First-principles data

monoclinic Pt2 S6 Sn1 (space group C2/m, no. 12); r²SCAN+D3(BJ); directional harmonic mean hole mass ⟨1/m_h*⟩⁻¹ 1.160 m_e
Cs3CoCl5 (space group I4/mcm), Br substituting for Cl (next to 1 Co), 1 in 20; r²SCANh; calculated largest gap near E_F 3.793 eV; calculated energy gap between occupied and unoccupied states 3.793 eV; total spin moment per cell 12 Bohr magnetons; largest local magnetic moment (spin contribution) 2.640 Bohr magnetons
LiHg11Se6Te6 (space group P1), middle pair; DFT-PBEsol (remark: doubtful: the reference from which the result counts may be unsound); pair interaction energy E_int (negative values indicate attraction) 0.320 eV
trigonal ordered NbWS0.5Te3.5 (space group P3m1, no. 156); DFT-HSE06; D(E) averaged from about 0.4 eV below to about 0.4 eV above E_F 0.378 states/eV per atom
orthorhombic F2 O1 Te1 (space group Pca21, no. 29), O-site N, x_N = 12.5%; HSE06+D3(BJ); calculated energy gap between occupied and unoccupied states 2.387 eV; total spin moment per cell 1 Bohr magnetons; largest local magnetic moment (spin contribution) 0.724 Bohr magnetons
trigonal Ag1 In3 Rh2 Y3 (space group P31m, no. 157), neutral vacant In site, 27-atom supercell; PBEsol+DMFT; largest persistent d-electron local moment in the paramagnet 0.047 Bohr magnetons; largest instantaneous d-shell magnetic moment 1.170 Bohr magnetons
orthorhombic Bi1 Cu1 Zn1 (space group Cmcm, no. 63), freestanding sheet, 2L; HSE06+D3(BJ) (remark: doubtful); work function 4.05 eV
TiCo2Sn (space group P4/mmm); DFT (LDA) (remark: doubtful: it includes the strain energy of another functional's geometry); E_form -0.27 eV per atom [experimental value: TiCo2Sn (Fm-3m): formation enthalpy = -154 kJ/mol (powder, 298 K, high-temperature direct synthesis calorimetry)]